[SevenNet-l3i5 (machine-learned potential)] HfSi3C2Ge2 in Pm, monoclinic: shear modulus (VRH average) = 28.55 GPa, VRH Young's modulus = 79.20 GPa, ν (Hill average) = 0.387, polycrystalline longitudinal sound velocity = 5.320 km s⁻¹, aggregate shear-wave velocity V_S = 2.283 km s⁻¹, Debye temperature from elastic constants = 302.5 K
[DFT (LDA)] Rb2NiTe2 in Immm, orthorhombic: calculated bandgap energy = 0.31 eV
[SevenNet-0 (machine-learned potential)] VMo3Ge4Si4 in Imm2, orthorhombic: minimum optical phonon frequency ω_min at the Γ point (imaginary modes negative) = 93.98 cm⁻¹
[PET-OMat-S (machine-learned potential)] Au3Se2 in P-421m, tetragonal: mean atomic volume = 23.3 Å3/atom
[PET-OMAD-S+D3(BJ) (machine-learned potential)] ScInN2 in R-3m, +2% biaxial strain in the (10-10) plane (remark: without LO-TO splitting): ω_max(Γ) = 572 cm⁻¹
[DFT-PBE] ordered Ta0.5Nb0.5P in P-6m2, hexagonal, at 4 GPa: mean atomic volume = 15.7 Å3/atom
[GFN1-xTB (tight binding)] PbSi7C8 in R3m, rhombohedral: orientationally averaged effective hole mass (harmonic average) = 1.508 m_e
[PET-OMat-S (machine-learned potential)] α-Sc, at 4.5 GPa: mean atomic volume = 22.8 Å3/atom; vs observed: Sc (P63/mmc) at ambient pressure: volume 25.00 Å³/atom (diffraction)
[DFT-PBEsol] VIr3 in Pm-3m, cubic: mean atomic volume = 13.7 Å3/atom; vs observed: volume 13.83 Å³/atom (diffraction)
[DFT (LDA)] half-Heusler DyNiSb: mean atomic volume = 19.9 Å3/atom; vs observed: volume 20.92 Å³/atom (diffraction)
[DFT (LDA)] CuSe in P4/nmm: N(E) within ~0.2 eV of E_F = 0.670 states/eV per atom, mean Fermi speed = 4.808 10⁵ m/s
[DFT-PBEsol] diamond (C), +3% biaxial strain parallel to (001): calculated bandgap energy = 3.00 eV; vs observed: unstrained C (diamond, Fd-3m): band gap 5.4 eV (300 K)
[DFT-PBEsol] Hf2GeO3 in P-6m2, hexagonal: N(E) within ~0.2 eV of E_F = 0.590 states/eV per atom
[PBE+U] LiZnNiF6 in P-31c, trigonal: E_form = -2.44 eV per atom
[SevenNet-0 (machine-learned potential)] Re2CoB2 in P4/mbm: E_form = -0.19 eV per atom
[SevenNet-0+D3(BJ) (machine-learned potential)] WSTe in P-3m1, trigonal, -2.25% biaxial strain parallel to (0001): energy difference ΔE with respect to the unstrained lattice = 12.04 meV atom⁻¹, direction-averaged in-plane stress σ_ip (positive for tension) = -4.702 GPa
[r2SCAN+rVV10] IrAs in P63/mmc, hexagonal, using the CoAs cell parameters: calculated bandgap energy = 0.00 eV
[DFT-PBEsol] FeCo3 in Cmmm, orthorhombic, -1.2% biaxial strain parallel to (001): mean atomic volume = 10.5 Å3/atom
[DFT-PBEsol] macedonite (PbTiO3), +2% biaxial strain parallel to (110) (remark: without LO-TO splitting): ω_max(Γ) = 679 cm⁻¹; vs observed: unstrained PbTiO3 (tetragonal perovskite, P4mm): highest zone-centre phonon 626.8 cm⁻¹ (ceramic, 300 K, unpolarised Raman)
[DFT (LDA)] rock-salt ZnS in Fm-3m (remark: doubtful: it includes the strain energy of another functional's geometry): E_form = -0.62 eV per atom; vs observed: ZnS (sphalerite, F-43m): formation enthalpy -202.92 kJ/mol (298.15 K)
[DFT-PBE] GaAl2N3 in Cm, monoclinic, +3.6% biaxial strain parallel to (001): longest center-to-vertex distance in the Ga coordination polyhedron = 2.018 Å, (001) out-of-plane strain = -2.509 %
[WC] Sc6InN7 in R-3m, rhombohedral: calculated bandgap energy = 0.20 eV
[DFT-PBE] HfSnSe4 in P4/mmm, tetragonal: mean atomic volume = 25.2 Å3/atom
[DFT-PBE] CaCdHg6S8 in P-42m, tetragonal, at 2 GPa: change in cell volume = -3.674 %